Simulation summary

compound; space group; case; functional; remark; result; lab value
Ba2Au3Ga; Pmm2; -; HSE; -; density of states within about 0.2 eV of the Fermi level 0.448 states/eV per atom; -
BaZn; Cmcm; -; N12; -; calculated band gap 0.00 eV; -
KNaLiVSe4; I-4; -; PBEsol+DMFT; -; "largest lasting moment of a d shell in the paramagnet 0.044 μB; largest instantaneous moment of a d shell 1.715 μB"; -
high-pressure clinoenstatite (MgSiO3); C2/c; biaxially strained by -0.75% in the (001) plane; HSE; -; "calculated smallest direct gap 6.828 eV; energy relative to the unstrained cell 0.778 meV/atom; mean in-plane stress, positive in tension -1.631 GPa"; unstrained MgSiO3 (enstatite, Pbca): band gap = 8.8 eV (300 K, normal-incidence specular reflectance)
Cs2PoBrCl5; I4mm; biaxially strained by +3% in the (100) plane; TASK; -; calculated band gap 4.22 eV; -
Cu2GaAlS4; I-4; -; GGA-PBEsol; without LO-TO splitting; top optical phonon 431 cm⁻¹; -
Li4HF3; Pm-3m; -; DFT-LDA; -; calculated band gap 6.96 eV; -
Sr2BiSbO6; R-3; -; r²SCAN; -; energy of formation -2.22 eV per atom; -
KBaTa2O6; Fm-3m; -; r²SCAN; -; density of states within about 0.2 eV of the Fermi level 0.168 states/eV per atom; -
FrBiBr6; R-3; -; r²SCAN; -; volume 37.4 Å³ per atom; -
MnFe7; Fm-3m; -; GGA-PBEsol; doubtful; largest spin moment on one atom 2.200 μB; -
Ta5NbN6; P-6; -; DFT-LDA; doubtful: it includes the strain energy of another functional's geometry; energy of formation -1.61 eV per atom; -
Tl2CdZnF6; Fm-3m; -; r²SCAN; -; mean electron mass 0.57 electron masses; -
NdCuP2; I-4m2; -; r²SCAN; -; net moment 0.78 μB per atom; -
MnFe2Co3; P2/m; -; GGA-PBEsol; doubtful: the cells may be in different spin or electronic states, so their differences needn't come from the stated change; "shear modulus (Hill average) 156.9 GPa; Young's modulus (Hill average) 390.5 GPa"; -
CdS; R3m; +2.25% biaxial strain in the (0001) plane; r²SCAN; -; calculated smallest direct gap 1.515 eV; unstrained CdS (P63mc): band gap = 2.58 eV (at 1.3 K)